DFT results

* K2WMo2ReO12 (R-3m), spin-orbit: if heavy: the bands' velocities (r2SCAN, with PBEsol's spin-orbit correction) plasma energy in r2SCAN, with any correction for spin-orbit coupling 3.49 eV
* Al2WO6 (P4_2/mnm): r2SCAN+U volume 9.6 Å³/atom
* Cs2Tl2PdSn2Te9 (P4_2/mcm): r2SCAN+rVV10 density 6.39 g/cm³, energy above competing phases 24 meV/atom, cohesive energy 3.01 eV/atom
* Sc2HfB6 (P6/mmm): r2SCAN meta-GGA density 6.15 g/cm³, energy above competing phases 5 meV/atom, cohesive energy 6.69 eV/atom, states at Fermi level 0.24 per eV per atom
* ScZrSb2 (Pmma): r2SCAN+rVV10 volume 25.5 Å³/atom
* NiCuSi4 (P4/mmm): r2SCAN meta-GGA volume 13.9 Å³/atom
* ScMnFe4 (F-43m): phonons alone in PBEsol, with the spins held in order, at 300 K (remark: relaxed again to a volume 11% smaller than its try's) phonon-limited resistivity at 300 K 17.97 μΩ cm, phonon-limited mean free path of electrons at 300 K 6.5 nm
* ordered Cd0.5Zn0.5GeP2 (I-4): HSE06+D3 calculated band gap 1.96 eV
* Sc5GeSe5 (C2/m): r2SCAN meta-GGA shear modulus 50 GPa, Young's modulus 123 GPa
* Ag2AlIrO4 (P2/c), temperature: 300, grain: 50: Boltzmann equation in PET-MAD, on a structure that the potential relaxed and DFT didn't share of the heat-carrying phonons' scattering that is by four-phonon collisions at 300 K by the Boltzmann equation in a learned potential 15.7 %, free path beyond which half of the heat is carried at 300 K by the Boltzmann equation in a learned potential 66.0 nm, lattice thermal conductivity along a at 300 K by the Boltzmann equation in a learned potential 18.58 W/(m K), lattice thermal conductivity along b at 300 K by the Boltzmann equation in a learned potential 15.52 W/(m K), lattice thermal conductivity along c at 300 K by the Boltzmann equation in a learned potential 17.08 W/(m K), mean lattice thermal conductivity in grains of 50 nm at 300 K by the Boltzmann equation in a learned potential 7.93 W/(m K)
* MgIrIn2 (Fm-3m): r2SCAN meta-GGA net moment 0.00 μB/atom
* Li4NiGa2 (R-3m): r2SCAN meta-GGA calculated band gap 0.00 eV
* Ca2Rh3Sb(01-15) surface (R-3m): r2SCAN meta-GGA surface energy 1.28 J/m2
* MgTiIr2 (Fm-3m): r2SCAN meta-GGA energy of formation -0.86 eV/atom
* rutile SnO2 (P42/mnm): strained cells' levels (r2SCAN, without spin-orbit coupling) holes' deformation potential 1.5 eV
* PbSiF6 (R-3m): r2SCAN+rVV10 calculated band gap 6.68 eV
* NiTa2O6 (P321): r2SCAN+U (remark: the magnetic order is undecided) net moment 0.07 μB/atom
* MoB2 (R-3m): r2SCAN meta-GGA net moment 0.00 μB/atom
* Be6Si5O12 (I-43m): r2SCAN meta-GGA energy of formation -2.70 eV/atom
* CsTaF6 (R-3): HSE06 hybrid DFT calculated least direct gap 8.70 eV, calculated band gap with spin-orbit coupling 8.45 eV
* PaTa2B3O12 (I4_1/amd): r2SCAN meta-GGA energy of formation -2.98 eV/atom
* Sc3C2 (P-3m1): r2SCAN+D4 net moment 0.00 μB/atom
* PdU2S4 (Fdd2): r2SCAN meta-GGA volume 21.6 Å³/atom; vs lab value: volume = 21.10 Å³/atom (diffraction)
* Si3(BO3)4 (I-43d): r2SCAN meta-GGA net moment 0.00 μB/atom
* TaV3O6 (R3), temperature: 300, grain: 50: Boltzmann equation in r2SCAN+U mean width of the phonons, as a share of their frequency, at 300 K by the Boltzmann equation in r2SCAN+U 1.15 %, share of the lattice thermal conductivity that is tunnelling between modes at 300 K by the Boltzmann equation in r2SCAN+U 1.48 %
* WO3 (P2/c), (011) surface: r2SCAN meta-GGA ionization energy 8.24 eV
* Ti2AlC MAX phase (P63/mmc): DFT (PBEsol) phonon-limited resistivity at 300 K 11.3 μΩ cm; vs lab value: resistivity = 22.7 μΩ cm (ceramic)
* HfSi2O6 (C2/c): r2SCAN meta-GGA bulk modulus 106 GPa
* Ti2VSn (P4_2/mmc): DFT-LDA net moment 0.00 μB/atom
* MgBeSe2 (I-42d): r2SCAN+rVV10 density 3.76 g/cm³, energy above competing phases 53 meV/atom, cohesive energy 3.93 eV/atom
* Sc3O4 (Pm-3m): r2SCAN, for the best-conducting or the mean polarisation energy of the lowest plasmon for the best-conducting or the mean polarisation 2.04 eV
* chalcopyrite MgSiP2 (I-42d), temperature: 300: Boltzmann equation in r2SCAN mean lattice thermal conductivity in r2SCAN at 300 K 26.0 W/(m K), lattice thermal conductivity in its worst direction at 300 K by the Boltzmann equation in r2SCAN 26.07 W/(m K), ratio of the best direction's lattice thermal conductivity to the worst's at 300 K by the Boltzmann equation in r2SCAN 1.02, mean width of the phonons, as a share of their frequency, at 300 K by the Boltzmann equation in r2SCAN 0.58 %, share of the lattice thermal conductivity that is tunnelling between modes at 300 K by the Boltzmann equation in r2SCAN 0.85 %